DFT results

[PBEsol] Nb2MnFe2Al (Cmcm): computed electronic band gap = 0.00 eV
[r2SCAN+D3(BJ)] Cu3Nb2O8 (P-1), (001) surface, 5.8 Å film (remark: not the ground state): computed electronic band gap = 0.50 eV; vs observed: Cu3Nb2O8 (P-1): band gap 2.5 eV (film, 145 nm, 295 K, UV-vis absorption edge)
[HISS] GaAl3P3As (11-20) surface (P3m1), 3.9 Å film: computed electronic band gap = 3.14 eV
[HSE06] Sr2Pt2Al3 (001) surface (C2/m), 12.9 Å film: computed electronic band gap = 0.00 eV